Simulation summary

- wurtzite ZnSe [P63mc]: MACE-MPA-0+D3(BJ) (machine-learned potential) shear modulus (Hill average) 26.15 GPa, Young's modulus (Hill average) 69.37 GPa, elastic constant C11 101.3 GPa, elastic constant C12 54.54 GPa, elastic constant C13 40.04 GPa, elastic constant C33 128.3 GPa; vs measured: ZnSe (F-43m): shear modulus 29.1 GPa, Young's modulus 70.3 GPa (polycrystal, CVD)
- AlInO3 [Cm]: MACE-MPA-0 (machine-learned potential) shear modulus (Hill average) 38.99 GPa, Young's modulus (Hill average) 102.0 GPa, Poisson's ratio (Hill average) 0.308, longitudinal speed of sound in a polycrystal 5.131 km/s, transverse speed of sound in a polycrystal 2.701 km/s, elastic Debye temperature 395.0 K
- Ta2LiNaO6 [R3]: MACE-MPA-0 (machine-learned potential) shear modulus (Hill average) 70.69 GPa, Young's modulus (Hill average) 172.7 GPa, elastic constant C11 200.6 GPa, elastic constant C12 41.03 GPa, elastic constant C13 60.81 GPa, elastic constant C33 206.4 GPa
- ordered Cd0.8Hg0.2Te [Cm]: Stillinger-Weber (force field) shear modulus (Hill average) 18.74 GPa, Young's modulus (Hill average) 49.01 GPa